DFT results

HSE predicts that ordered Mg0.5Zn0.5Se(10-10) surface (P63mc) (d_slab = 3.6 Å) has a theoretical band gap of 3.5 eV.
GGA-PBEsol predicts that the (100) surface of TaMoC2 (Imm2) (7.4 Å film) has a theoretical band gap of 0.0 eV.
HSE06@PBE predicts that ordered Hf0.5Zr0.5WN2O2 (P1) has a theoretical band gap of 2.0 eV.
GGA-PBE predicts that ordered GaP0.25As0.75(11-20) surface (R3m) (d_slab = 10.1 Å) has a theoretical band gap of 0.9 eV. In experiments on GaP0.25As0.75 (alloy, F-43m), the band gap is 1.72 eV (film, photoluminescence).
vdW-DF2 predicts that FeTiS2(10-10) surface (P-3m1) (d_slab = 11.6 Å) (remark: doubtful) has a theoretical band gap of 0.0 eV.
HSE gives ordered Cd0.5Mg0.25Zn0.25SnO3 (R3) a theoretical band gap of 2.9 eV.
optB86b-vdW predicts that TaAgO3 (R-3c) has a theoretical band gap of 1.8 eV.
GGA-PBE gives PtNi(1 0 0) surface (C2/m) (d_slab = 8.7 Å) a theoretical band gap of 0.0 eV. Experiment gives bulk Pt0.5Ni0.5 (alloy, disordered fcc, Fm-3m) a band gap of 0 eV (a metal, no gap).
HSE06@PBE predicts that zinc blende AlP(1 1 0) surface (d_slab = 5.8 Å) has a theoretical band gap of 1.1 eV. In the lab, bulk AlP (F-43m) shows a band gap of 2.5 eV (300 K).
RPBE predicts that the (110) surface of zinc-blende CdS (F-43m) (18.7 Å film) has a theoretical band gap of 1.5 eV. Measurements on bulk CdS (sphalerite, F-43m) find a band gap of 2.42 eV (298 K).
r²SCAN predicts that ordered Cd0.5Zn0.5S(11-20) surface (R3m) (d_slab = 7.9 Å) has a theoretical band gap of 2.4 eV.
HSEsol gives a sheet of ZrAsBr (P3m1) (1 layer) a theoretical band gap of 2.4 eV.
PW91 predicts that In2YN3(0 1 0) surface (Immm) (d_slab = 7.2 Å) has a theoretical band gap of 0.4 eV.
DFT-LDA gives ordered In0.5Al0.5N(11-20) surface (R-3m) (d_slab = 4.6 Å) a theoretical band gap of 0.0 eV. As measured, In0.5Al0.5N (alloy, wurtzite, P63mc) has an optical gap of 2.56 eV (film, sputtered on sapphire, degenerate n-type 10^20-10^21 cm-3, Burstein-Moss shifted).
HSE predicts that a 2D slab of TiZnAs2S8 (C2) (2-layer slab) has a theoretical band gap of 1.3 eV.
PBE0@PBE gives Al2SeS (Pmn21) a theoretical band gap of 3.1 eV.
GGA-PBEsol predicts that WNiO4(0 0 1) surface (P2/c) (d_slab = 9.8 Å) has a theoretical band gap of 0.4 eV. In experiments on bulk WNiO4 (monoclinic wolframite, P2/c), the band gap is 3.0 eV (powder, 300 K, optical absorption).
HSEsol gives a 2D slab of ordered W0.5Mo0.5Te1.5S0.5 a theoretical band gap of 1.6 eV.
DFT-LDA gives a 2D slab of α-PbO (2-layer slab) a theoretical band gap of 2.0 eV. Experiment gives bulk PbO (α, P4/nmm) a band gap of 1.96 eV (direct).
GGA-PBEsol gives Al2NP(11-20) surface (R3m) (d_slab = 8.6 Å) a theoretical band gap of 0.6 eV.
HSE gives AgK2P (Cmcm) a theoretical band gap of 1.9 eV.
B3LYP gives the (100) surface of Cs2TiBrICl4 (I4mm) (3.7 Å film) a theoretical band gap of 3.1 eV.
GGA-PBEsol gives a (0001) surface slab of Al3Cu2 (thickness of about 10 Å, with substitution of the outermost Al by Co) a theoretical band gap of 0.0 eV.
GGA-PBE predicts that Y3LuAl2O9 (P31m) has a theoretical band gap of 3.8 eV.
GGA-PBEsol gives the (101) surface of Co5Ge2Si3 (P4/mmm) (10.8 Å film) a theoretical band gap of 0.0 eV.
GGA-PBEsol gives a (100) surface slab of Ni2LaSi2 (≈8-Å-thick layer, indices in the ordered crystal's lattice basis) a theoretical band gap of 0.0 eV.
HSE06@PBE predicts that LaSiGeTaO8(1 0 0) surface (I-4m2) (d_slab = 3.5 Å) has a theoretical band gap of 3.9 eV.
r²SCAN gives Al2GaP3(1 0 0) surface (I-4m2) (d_slab = 3.9 Å) a theoretical band gap of 2.5 eV.
HSEsol gives ordered Hg0.5Zn0.5Te(11-20) surface (P3m1) (d_slab = 6.8 Å) a theoretical band gap of 2.1 eV.
HSEsol gives ordered AlSb0.25As0.75 (P-43m) a theoretical band gap of 1.3 eV.
HSE gives Zn2CdSSe2 (P3m1) a theoretical band gap of 2.3 eV.
DFT-LDA predicts that ordered TiPtGe0.5Si0.5(11-20) surface (R3m) (d_slab = 6.2 Å) has a theoretical band gap of 0.0 eV.